First-principles data

Within MACE-MPA-0 (machine-learned potential), MnIr2Al3 (P4/mmm) (-3.6% biaxial strain in the (110) plane) is found to have an energy relative to the unstrained cell of 47.09 meV/atom and a mean in-plane stress, positive in tension of -17.97 GPa.

Within DFT (PBEsol), tetragonal YOF (P4/nmm) is found to have a lowest optical phonon at the zone centre (negative if imaginary) of 131.1 cm⁻¹.

BeZrIrAl intermetallic (F-43m) was studied in DFT (PBEsol) (remark: doubtful), where its mean electronic relative permittivity equals 23.41 and its long-wavelength refractive index (mean over directions) equals 4.839.

Within MACE-MPA-0 (machine-learned potential), NaCl-type GaTe (P = 2 GPa) is found to have a volume of 25 Å³/atom. As measured, GaTe (C2/m) at ambient pressure has a volume of 29.94 Å³/atom (diffraction).

Within hybrid DFT (HSE06), HfCdMg2 intermetallic (P4/mmm) is found to have a density of states within about 0.2 eV of the Fermi level of 0.480 states/eV per atom, a mean Fermi velocity of 5.951 10⁵ m/s, an elastic constant C11 of 83.71 GPa, an elastic constant C12 of 84.42 GPa, an elastic constant C13 of 42.05 GPa and an elastic constant C33 of 105.7 GPa.

Within DFT (PBEsol), hemusite (Cu6SnMoS8) (P = 8 GPa) is found to have a hole mass (harmonic mean over directions) of 0.390 m_e.

InGaB2N4 (P1) was studied in DFT (r2SCAN), where its volume equals 9 Å³/atom.

Within DFT (r2SCAN), Sc3InAl2N6 (scandium indium aluminum nitride) (Amm2) (under uniaxial strain of -1.2% in the [010] direction) is found to have an energy relative to the unstrained cell of 1.518 meV/atom and a uniaxial stress, positive in tension of -3.659 GPa.